Computed values

Crystal; Space group; System; experiment; Method; Remark; Result
A15 Mo3Os; Pm-3n; -; -; optB86b-vdW; -; density of states within about 0.2 eV of the Fermi level 1.047 states/eV per atom
HInO2; Pmn21; -3.6% biaxial strain in the (001) plane, other dimensions held; -; r²SCAN+D4; -; electron effective mass 0.28 electron masses
BaSrTi2O6; Pm; -; -; rigid-ion Morse (force field); doubtful; volume 12 Å³ per atom
MoSiC2; P63mc; -; -; PBE; -; density of states within about 0.2 eV of the Fermi level 0.445 states/eV per atom
C14 TiZn2; P63/mmc; +3% biaxial strain in the (0001) plane; -; BLYP; -; "energy relative to the unstrained cell 15.75 meV/atom; mean in-plane stress, positive in tension 5.087 GPa"
BiAlSb2Te6; R3m; biaxial ε_∥ = +1.6%, (0001) plane; -; r²SCAN+D3(BJ); -; "lattice constant a 4.292 Å; lattice constant c 60.69 Å; density 6.407 g/cm³; mean distance to the nearest neighbour 2.983 Å; shortest distance from Al to its first shell of neighbours 2.795 Å; longest distance from Al to its first shell of neighbours 3.014 Å"
Ba2SrTi3O9; Cmmm; biaxial ε_∥ = +1%, (001) plane; -; r2SCAN; doubtful; hole mass (harmonic mean over directions) 1.207 m_e
ZrTaVSi6; P2; uniaxial [010] strain of +1.5%; -; PBEsol; -; density of states within about 0.2 eV of the Fermi level 0.284 states/eV per atom
SnCdO2; P4mm; constrained to the SnZnO2 lattice; -; LDA+U; -; hole mass (harmonic mean over directions) 0.653 m_e
C1b NiMnSb; -; uniaxial [001] strain of +1.2%; unstrained NiMnSb (F-43m): volume 17.23 Å³/atom (diffraction); PBE; -; volume 17 Å³ per atom
Mg3Ti2O7; Cmc21; ε_biax = +2.4% in the (001) plane, all other strains zero; -; rigid-ion Morse (force field); -; "energy relative to the unstrained cell 13.43 meV/atom; mean in-plane stress, positive in tension 8.264 GPa"
Ca2WVO6; P21/c; -; -; r2SCAN; -; magnetic moment 0.0 μB per atom
Ge3Si2C; Imm2; -; -; PBEsol; -; density of states within about 0.2 eV of the Fermi level 0.092 states/eV per atom
NiV2O6; -; sheet, both in-plane lattice constants changed by +1.5%; -; PBEsol+U; -; ionization energy 6.7 eV
ordered PbS0.5Se0.5; P4/nmm; -; PbS0.5Se0.5 (alloy, Fm-3m): band gap 0.33 eV (300 K); HSE06; -; computed smallest direct gap 0.730 eV
Cu2InGaO4; P2/m; -; -; PET-MAD-S 1.6 (machine-learned potential); without LO-TO splitting; highest zone-center phonon 687 cm⁻¹
Sn4C3Ge; P-43m; -; -; PBE; without LO-TO splitting; highest zone-center phonon 499 cm⁻¹
ordered InSe0.625S0.375; P3m1; [1-100], [11-20] shear strain component = +2.25%; -; BLYP+D3; -; computed smallest direct gap 0.444 eV
Sn2ZrTiO6; Amm2; -; -; SCAN; doubtful: it includes the strain energy of another functional's geometry; formation energy -2.6 eV per atom
Li2TaNbO6; C2; biaxial ε_∥ = -2.25%, (001) plane; -; LDA; -; "longest distance from Nb to its first shell of neighbours 1.990 Å; strain normal to the (001) plane -0.015 %"
In2PSb; R3m; -2.4% uniaxial strain along [1-100]; -; SevenNet-l3i5 (machine-learned potential); -; "energy relative to the unstrained cell 2.854 meV/atom; uniaxial stress, positive in tension -1.187 GPa"
W4GaAlC2; P-6m2; -1% uniaxial strain along [0001]; -; PBEsol; -; "lattice constant a 3.017 Å; lattice constant c 13.28 Å; density 13.59 g/cm³; mean distance to the nearest neighbour 2.271 Å; shortest distance from W to its first shell of neighbours 2.113 Å; longest distance from W to its first shell of neighbours 2.113 Å"
2H-CuGaO2; P63/mmc; -; CuGaO2 (R-3m): volume 11.32 Å³/atom (diffraction); PBEsol+U; -; volume 11 Å³ per atom
HfSn3S8; Pmmm; -; -; SevenNet-l3i5 (machine-learned potential); -; lowest optical phonon at the zone centre (negative if imaginary) -72.40 cm⁻¹
SiO2; P6222; +1.2% biaxial strain in the (10-10) plane; unstrained SiO2 (β-quartz, P6222): a = 5.01, c = 5.47 Å, density 2.53 g/cm³ (high-temperature phase); r2SCAN; -; "lattice constant c 5.611 Å; density 2.405 g/cm³; mean distance to the nearest neighbour 1.613 Å; shortest distance from O to its first shell of neighbours 1.612 Å; longest distance from O to its first shell of neighbours 1.616 Å; strain normal to the (10-10) plane -1.245 %"
VNiSi; F-43m; -; -; rSCAN; -; formation energy -0.4 eV per atom
CaPbNb2O6; Amm2; -; -; PBEsol; -; density of states within about 0.2 eV of the Fermi level 0.321 states/eV per atom
ScTaO4; P-4m2; -; -; PBE; -; computed smallest direct gap 2.888 eV
FeSb2; I4/mcm; -; -; optB86b-vdW; -; magnetic moment 0.0 μB per atom
Ag3Cu2In; P-6m2; biaxial ε_∥ = +1.5%, (0001) plane; -; PW91; doubtful; "density of states within about 0.2 eV of the Fermi level 0.258 states/eV per atom; energy relative to the unstrained cell 3.944 meV/atom"
Li3Al2; R-3m; ε_biax = +3.6% in the (11-20) plane, all other strains zero; -; r2SCAN; -; computed band gap 0.0 eV
Hf2Ti2S4TeSe3; -; sheet, +1.5% uniaxial strain along a shortest lattice vector, other dimensions held; -; r2SCAN; -; "mean distance to the nearest neighbour 2.509 Å; height between the outermost atoms 3.370 Å; shortest distance from Ti to its first shell of neighbours 2.420 Å; longest distance from Ti to its first shell of neighbours 2.767 Å"